Calculated properties

Crystal, Symmetry, System, Functional, Volume [Å³/atom], measured
antiperovskite Ti3AlN, -, -3% (111) biaxial strain, DFT (PBEsol), 13.3, -
Ni2GeS4, "Fd-3m, cubic", -, r2SCAN+SOC, 16.7, -
PbHg2ZnSe4, "Pm, monoclinic", -, optB88-vdW, 30.8, -
Sc2Cu2S5, P42/m, -, hybrid DFT (HSE06), 18.6, -
Y6Si2PTe3, "C2/m, monoclinic", -, DFT (r2SCAN), 27.0, -
HfZrPtCo, F-43m, -, optB88-vdW, 17.3, -
carbon, "C2/m, monoclinic", +0.5% uniaxial strain parallel to [100], vdW-DF2, 6.3, "unstrained C (Fd-3m): volume = 5.67 Å³/atom (303 K, diffraction)"
Sc2Fe2CoAl, C2/m, -2% biaxial strain in the (100) plane, SevenNet-l3i5 (machine-learned potential), 14.4, -
Mg4MnCd3S4Te4, "Cm, monoclinic", +4.5% uniaxial strain parallel to [010], MACE-MPA-0+D3(BJ) (machine-learned potential), 28.5, -
MoWO6, "P4mm, tetragonal", -2% (001) biaxial strain, PET-MAD-S 1.6 (machine-learned potential), 13.9, -
Hf5Co, "Cmmm, orthorhombic", -, DFT (PBEsol), 19.3, -
Ag2Zn3In3, R32, -, DFT-LDA, 17.8, -
TiZrTaSe6, "P3m1, trigonal", -, r2SCAN+rVV10, 23.2, -
LiZrPdAl, "P42/mmc, tetragonal", -, rMS-RPBEl, 16.4, -
Nb8V, I4/mmm, -, DFT (PBEsol), 17.0, -
21R-SiC, R3m, -, GFN1-xTB (tight binding), 11.3, SiC (P3m1): volume = 10.35 Å³/atom (diffraction)
TlKIn2O2, "Cm, monoclinic", under 4 GPa, DFT (PBEsol), 19.3, -
Mg2Cd2HgTe5, "Cm, monoclinic", -1% (001) biaxial strain, PET-MAD-S 1.6 (machine-learned potential), 34.4, -
Sr4Zn2N2AsP, "Pm, monoclinic", -, hybrid DFT (HSE06), 22.3, -
Ag2HfSe3, C2/m, -, PET-OMat-S (machine-learned potential), 24.6, -
Sn6GeSi3, "R3m, rhombohedral", +1.5% (0001) biaxial strain, PET-OMAD-S (machine-learned potential), 29.2, -
molybdenum monophosphide, "P63/mmc, hexagonal", -1% (0001) biaxial strain, PET-OMat-S (machine-learned potential), 14.4, unstrained MoP (P-6m2): volume = 14.35 Å³/atom (diffraction)
Ge3Sc2Se3Te3, R3m, +2.4% biaxial strain in the (0001) plane, r2SCAN+rVV10, 27.3, -
GaIn3AlN5, "R3m, rhombohedral", -, DFT (r2SCAN), 13.7, -